Crystal & Symmetry & Case & Functional & Remark & Result & lab value \\
\hline
IrCoAl4 & Cmmm & - & PBEsol & - & cell parameter a 5.417 Å; unit-cell parameter b 8.380 Å; cell parameter along the c axis 4.169 Å; mass per unit volume 6.301 g cm⁻³; mean nearest-neighbour (NN) spacing 2.475 Å; minimum first-shell distance around Ir 2.495 Å & - \\
Sn$_{2}$CGe & P$\bar{4}$m2 & - & optB88-vdW & - & C33 94.14 GPa; C44 45.18 GPa; ν (Hill average) 0.247; Vickers hardness (empirical model) 5.735 GPa; aggregate compressional wave velocity V$_{P}$ 4.409 km s⁻¹; v$_{t}$ (polycrystal) 2.555 km s⁻¹ & - \\
ZnC2Se2 & Pc & -2.4% biaxial strain in the (010) plane & HSE06+D3(BJ) & doubtful: the gap is so narrow that the bands may be crossed or inverted & calculated minimum direct band gap 0.065 eV & - \\
Sn7Si & P3m1 & -1.5% biaxial strain in the (0001) plane & GFN1-xTB (tight binding) & - & strain-induced change in total energy 4.592 meV per atom; average in-plane normal stress (+ tensile, − compressive) -1.339 GPa & - \\
ZrTi$_{2}$N$_{3}$ & P$\bar{3}$m1 & - & PW91 & - & density of states N(E) averaged over approximately E$_{F}$ ± 0.2 eV 0.361 states/eV per atom & - \\
MnFeNi6 & P4/mmm & at 5 GPa & PBEsol & - & volume change -2.237 % & - \\
Cd$_{3}$Hg$_{3}$S$_{5}$Te & P3m1 & - & PBE & doubtful: it includes the strain energy of another functional's geometry & formation enthalpy -0.51 eV per atom & - \\
ordered Cs$_{0.5}$Rb$_{0.5}$Au & P4/mmm & - & r²SCAN & - & directionally averaged hole effective mass (harmonic mean) 0.230 m_e & - \\
LiAu$_{6}$Cd & P4/mmm & - & PBEsol & without LO-TO splitting & top zone-centre optical mode 324 cm-1 & - \\
ordered Zr$_{0.75}$Ti$_{0.25}$N & R$\bar{3}$m & biaxial ε$_{∥}$ = -3%, (0001) plane & LAK & - & density of states N(E) averaged over approximately E$_{F}$ ± 0.2 eV 0.330 states/eV per atom; strain-induced change in total energy 31.72 meV per atom; average in-plane normal stress (+ tensile, − compressive) -14.84 GPa & - \\
Ag (silver) & - & under an applied pressure of 12 GPa & r²SCAN & - & volume 15.8 A^3/atom & Ag (Fm-3m) at ambient pressure: volume = 17.05 Å³/atom (293 K, diffraction) \\
TaVO$_{5}$ & P2$_{1}$/m & (001) plane strained biaxially by +3.6%, remaining dimensions unchanged & PET-OMAD-S+D3(BJ) (machine-learned potential) & - & strain-induced change in total energy 26.88 meV per atom; average in-plane normal stress (+ tensile, − compressive) 9.450 GPa & - \\
ordered ZnIn$_{0.5}$Ga$_{1.5}$O$_{4}$ & R$\bar{3}$m & using the Zn$_{2}$InAl$_{3}$O$_{8}$ cell parameters & SCAN & - & calculated minimum direct band gap 2.947 eV & - \\
Pb$_{3}$HfTi$_{2}$O$_{9}$ & P$\bar{3}$m1 & - & MACE-MPA-0 (machine-learned potential) & - & C44 72.14 GPa; ν (Hill average) 0.251; aggregate compressional wave velocity V$_{P}$ 5.157 km s⁻¹; v$_{t}$ (polycrystal) 2.974 km s⁻¹; θ$_{D}$^el 415.1 K & - \\
ordered SnGe$_{1.5}$Si$_{0.5}$N$_{4}$ & Cm & biaxial ε$_{∥}$ = +1%, (001) plane & PBEsol & without LO-TO splitting & top zone-centre optical mode 843 cm-1 & - \\
HfPtTe$_{4}$ & P2/m & - & rSCAN & - & density of states N(E) averaged over approximately E$_{F}$ ± 0.2 eV 0.290 states/eV per atom & - \\